{"formula": "CsAlTe2", "sg": "C2/c", "xc": "r2SCAN", "atomic volume [Å³/atom]": 42.1}
{"formula": "TmRhGa", "sg": "Pnma", "xc": "r2SCAN", "atomic volume [Å³/atom]": 18.1}
{"formula": "HfNiGe", "sg": "F-43m", "xc": "r2SCAN", "atomic volume [Å³/atom]": 16.4}
{"formula": "TlSbO3", "sg": "P-31c", "xc": "r2SCAN", "atomic volume [Å³/atom]": 18.3, "measured": "TlSbO3 (P6322): volume = 17.40 Å³/atom (diffraction)"}
{"formula": "Sr3Ir2O9", "sg": "R-3c", "xc": "r2SCAN", "atomic volume [Å³/atom]": 13.0}
{"formula": "PtTh2N2", "sg": "P-3m1", "xc": "r2SCAN+rVV10", "atomic volume [Å³/atom]": 19.4}
{"formula": "Ga3RhO6", "sg": "R-3", "xc": "r2SCAN", "atomic volume [Å³/atom]": 9.9}
{"formula": "Ca5Sn2As6", "sg": "Pbam", "xc": "r2SCAN+rVV10", "atomic volume [Å³/atom]": 25.5}
{"formula": "CaYPt4Si4", "sg": "P4mm", "xc": "r2SCAN", "atomic volume [Å³/atom]": 17.3}
{"formula": "Bi4W2TeO15", "sg": "P1", "xc": "r2SCAN+U", "atomic volume [Å³/atom]": 13.3}
{"formula": "CaCu5RuV6O23", "sg": "P21", "xc": "r2SCAN+U+rVV10", "atomic volume [Å³/atom]": 12.4}
{"formula": "SrMg2N2", "sg": "P-3m1", "xc": "SCAN", "atomic volume [Å³/atom]": 14.2}
{"formula": "Sr7CrTa4V4O24", "sg": "Pc", "xc": "r2SCAN+U", "atomic volume [Å³/atom]": 12.5}
{"formula": "sulvanite-type copper tantalum sulfide", "sg": "P-43m", "xc": "HSE06", "atomic volume [Å³/atom]": 21.7}
{"formula": "Ti3B8O6N8", "sg": "P-3", "xc": "r2SCANh", "atomic volume [Å³/atom]": 10.4}
{"formula": "Ga8SbBr8Cl7", "sg": "P2", "xc": "rev-vdW-DF2", "atomic volume [Å³/atom]": 30.3}
{"formula": "Li3In5O9", "sg": "Cm", "xc": "r2SCAN", "atomic volume [Å³/atom]": 11.7}
{"formula": "ordered Hg0.375Cd0.625P2", "sg": "P1", "xc": "r2SCAN+rVV10", "atomic volume [Å³/atom]": 23.1}
{"formula": "La16In14SnRuO48", "sg": "P-1", "xc": "HSEsol", "atomic volume [Å³/atom]": 13.5}
{"formula": "B4AsP3", "sg": "Pmn21", "xc": "r2SCAN+rVV10", "atomic volume [Å³/atom]": 12.1}
{"formula": "Sb5AsTe3", "sg": "P3m1", "xc": "r2SCAN+rVV10", "atomic volume [Å³/atom]": 30.6}
{"formula": "NiZr2Te2", "sg": "R-3m", "xc": "r2SCAN", "atomic volume [Å³/atom]": 25.4}
{"formula": "Al7Ge9Te8", "sg": "R3m", "xc": "optB86b-vdW", "atomic volume [Å³/atom]": 28.5}
{"formula": "Pd5Hg", "sg": "Cm", "xc": "r2SCAN", "atomic volume [Å³/atom]": 15.8}
{"formula": "Li4Be3V3O12Cl", "sg": "P-43n", "xc": "r2SCANh", "atomic volume [Å³/atom]": 12.4}
{"formula": "CsAgHg2Si2Te6", "sg": "P-1", "xc": "PBEsol", "atomic volume [Å³/atom]": 36.5}
{"formula": "TlYTeSe", "sg": "R3m", "xc": "r2SCAN", "atomic volume [Å³/atom]": 32.0}
{"formula": "BaSrPdTiO6", "sg": "F-43m", "xc": "r2SCAN+rVV10", "atomic volume [Å³/atom]": 12.3}
{"formula": "CeTe2O6", "sg": "P21/c", "xc": "r2SCAN", "atomic volume [Å³/atom]": 15.6, "measured": "volume = 15.12 Å³/atom (diffraction)"}
{"formula": "Re4MnIr5", "sg": "Pmma", "xc": "r2SCAN", "atomic volume [Å³/atom]": 14.2}
{"formula": "Pt4Ag3Au5", "sg": "Cm", "xc": "r2SCAN", "atomic volume [Å³/atom]": 16.5}
{"formula": "Th2GeTe", "sg": "R-3m", "xc": "r2SCAN", "atomic volume [Å³/atom]": 30.3}